{"formula": "YAlGa2N4", "sg": "I-4", "xc": "PET-OMat-S+D3(BJ) (machine-learned potential)", "lowest zone-centre optic mode frequency (negative when imaginary) [cm^-1]": 177.5}
{"formula": "tetragonal PdNiZn2", "sg": "P4/mmm", "case": "+1.6% axial strain in the [110] direction", "xc": "DFT-PBE", "average strain perpendicular to the loading direction [%]": -0.465}
{"formula": "tetragonal Zr4CSb4", "sg": "I4/mmm", "xc": "PET-OMAD-S (machine-learned potential)", "remark": "without LO-TO splitting", "highest-frequency Γ mode without LO–TO splitting [cm^-1]": 352}
{"formula": "orthorhombic PbSiGe2", "sg": "Pmm2", "case": "+3% axial strain in the [100] direction", "xc": "DFT-PBE", "volume [Å³/atom]": 27.6}
{"formula": "AgInSTe", "sg": "R3m", "xc": "SevenNet-l3i5 (machine-learned potential)", "formation energy from the elements [eV/atom]": -0.25}
{"formula": "Mg2Zn3O5", "sg": "R-3m", "case": "at 6 GPa", "xc": "DFT-PBE", "CBM effective mass [m_e]": 0.26}
{"formula": "cubic NiFe", "sg": "Pm-3m", "xc": "DFT-PBE", "volume [Å³/atom]": 11.6, "experiment": "NiFe (P4/mmm): volume 11.49 Å³/atom (diffraction)"}
{"formula": "monoclinic WMo2GeSi5", "sg": "Cm", "case": "under uniaxial strain of -3.6% in the [010] direction, other dimensions fixed", "xc": "DFT-PBEsol", "electronic density of states near the Fermi level (within about 0.2 eV) [states/eV per atom]": 0.097, "strain energy [meV atom⁻¹]": 27.96, "σ_uniaxial (tensile > 0) [GPa]": -19.03}
{"formula": "h-BN", "sg": "P63/mmc", "xc": "GW (G₀W₀@LDA)", "calculated minimum vertical band gap [eV]": 4.981, "experiment": "BN (hexagonal (layered), P63/mmc): smallest direct gap 6.42 eV (film, 300 K, photocurrent excitation spectroscopy)"}
{"formula": "trigonal TiMoCN", "sg": "P3m1", "xc": "SCAN", "electronic density of states near the Fermi level (within about 0.2 eV) [states/eV per atom]": 0.869, "mean magnitude of the group velocity on the Fermi surface [10⁵ m/s]": 2.684}
{"formula": "rhombohedral Hf2IrAgSn2", "sg": "R3m", "case": "+1.6% axial strain in the [1-100] direction", "xc": "SCAN", "remark": "doubtful", "CBM effective mass [m_e]": 0.44}
{"formula": "tetragonal TiO2 (titania)", "sg": "P4_2/nmc", "case": "with the lattice vectors of HfO2", "xc": "r2SCAN+SOC", "calculated band gap Eg [eV]": 2.13, "experiment": "unstrained TiO2 (anatase, I41/amd): band gap 3.2 eV"}
{"formula": "B2 VRu", "case": "(001) plane strained biaxially by +2%", "xc": "DFT-PBE", "lowest zone-centre optic mode frequency (negative when imaginary) [cm^-1]": 65.86}
{"formula": "tetragonal RuCoSnAl", "sg": "P4mm", "case": "(001) plane strained biaxially by -1%", "xc": "DFT-PBE", "lattice constant a [angstrom]": 3.069, "lattice parameter c [angstrom]": 6.051, "crystal density [g cm⁻³]": 8.907, "average nearest-neighbour interatomic distance [angstrom]": 2.613, "minimum distance from Ru to its nearest neighbors [angstrom]": 2.605, "d_max from Ru to its first coordination shell [angstrom]": 3.180}
{"formula": "MgZnPI", "sg": "P3m1", "case": "at 8 GPa", "xc": "DFT-PBEsol", "lattice constant a [angstrom]": 4.083, "lattice parameter c [angstrom]": 6.289, "crystal density [g cm⁻³]": 4.528, "average nearest-neighbour interatomic distance [angstrom]": 2.380, "minimum distance from Zn to its nearest neighbors [angstrom]": 2.211, "d_max from Zn to its first coordination shell [angstrom]": 2.211}
{"formula": "anatase-type zirconium dioxide", "case": "(110) plane strained biaxially by -2%", "xc": "DFT (LDA)", "remark": "doubtful", "directionally averaged hole effective mass (harmonic mean) [m_e]": 1.645}
{"formula": "heazlewoodite (trinickel disulfide)", "case": "(11-20) plane strained biaxially by +1.2%", "xc": "PET-MAD-S 1.6 (machine-learned potential)", "strain energy [meV atom⁻¹]": 2.493, "avg. in-plane stress (+ = tension) [GPa]": 2.427}
{"formula": "SrPt5", "sg": "P6/mmm", "xc": "MACE-MPA-0 (machine-learned potential)", "formation energy from the elements [eV/atom]": -0.55}
{"formula": "tetragonal KScTi2O6", "sg": "P4/mmm", "xc": "DFT-PBEsol", "calculated minimum vertical band gap [eV]": 2.001}
{"formula": "8H-silicon carbide", "case": "-1.5% axial strain in the [11-20] direction", "xc": "DFT-HSE06", "calculated band gap Eg [eV]": 2.53, "experiment": "unstrained SiC (8H, P63mc): band gap 2.86 eV (indirect, exciton gap)"}
{"formula": "tetragonal AuI (gold monoiodide)", "sg": "P4_2/ncm", "xc": "PBE+D3(BJ)", "CBM effective mass [m_e]": 0.50}
{"formula": "HfTi3O8", "sg": "C222", "case": "+1.5% biaxial strain in the (100) plane", "xc": "DFT-PBEsol", "strain energy [meV atom⁻¹]": 3.161, "avg. in-plane stress (+ = tension) [GPa]": 3.032}
{"formula": "monoclinic ordered Mg0.25Zn0.75O", "sg": "Cm", "case": "-0.5% axial strain in the [001] direction", "xc": "DFT-PBE", "volume [Å³/atom]": 12.3}
{"formula": "orthorhombic MgCdGa2Al2O8", "sg": "Imm2", "case": "+2% axial strain in the [100] direction", "xc": "DFT-PBEsol", "volume [Å³/atom]": 10.6}
{"formula": "orthorhombic NiAs (nickel arsenide)", "sg": "Cmc2_1", "xc": "DFT-r2SCAN", "electronic density of states near the Fermi level (within about 0.4 eV) [states/eV per atom]": 0.488}
{"formula": "CdO", "sg": "Fm-3m", "xc": "DFT-PBEsol", "bulk modulus B [GPa]": 147, "experiment": "bulk modulus 148 GPa (monteponite, 298 K, isothermal, K' fixed at 4)"}
{"formula": "hexagonal ZnGeN2 (zinc germanium nitride)", "sg": "P-6m2", "xc": "DFT (LDA)", "remark": "doubtful: it relaxed to a cell whose proportions differ from the given one's by over 8%", "lowest zone-centre optic mode frequency (negative when imaginary) [cm^-1]": -306.6}
{"formula": "trigonal TiTa3Co8", "sg": "P3m1", "case": "-0.75% axial strain in the [0001] direction", "xc": "DFT (LDA)", "lattice constant a [angstrom]": 4.652, "lattice parameter c [angstrom]": 7.515, "crystal density [g cm⁻³]": 12.52, "average nearest-neighbour interatomic distance [angstrom]": 2.435, "minimum distance from Co to its nearest neighbors [angstrom]": 2.301, "d_max from Co to its first coordination shell [angstrom]": 2.350}
{"formula": "monoclinic CoPdNi2", "sg": "C2/m", "xc": "DFT-r2SCAN", "remark": "doubtful: it includes the strain energy of another functional's geometry", "formation energy from the elements [eV/atom]": 0.06}
{"formula": "tetragonal ordered HgS0.5Se0.5", "sg": "P-4m2", "case": "-0.5% axial strain in the [001] direction", "xc": "DFT-HSE06", "calculated band gap Eg [eV]": 0.00}
{"formula": "trigonal Pb3Si3C4Ge2", "sg": "P3m1", "case": "under uniaxial strain of -3% in the [1-100] direction, other dimensions fixed", "xc": "rev-vdW-DF2", "electronic density of states near the Fermi level (within about 0.4 eV) [states/eV per atom]": 0.192, "strain energy [meV atom⁻¹]": 8.343, "σ_uniaxial (tensile > 0) [GPa]": -5.153}
{"formula": "tetragonal SrReSbBi", "sg": "I4/mmm", "xc": "MACE-MPA-0 (machine-learned potential)", "remark": "doubtful: it relaxed to a cell whose proportions differ from the given one's by over 8%; without LO-TO splitting", "highest-frequency Γ mode without LO–TO splitting [cm^-1]": 143}